Simulation summary

When rutile germanium dioxide (+0.8% uniaxial strain along [001]) is calculated with DFT (PBEsol), the volume is 9.5 Å³/atom. Experimentally, unstrained GeO2 (P42/mnm) has a volume of 9.21 Å³/atom (diffraction).
When HfZr2Ni in P4/mmm, #123 (on the lattice of HfZr2Pd) is calculated with HISS, the density of states within about 0.2 eV of the Fermi level is 0.955 states/eV per atom and the mean Fermi velocity is 2.766 10⁵ m/s.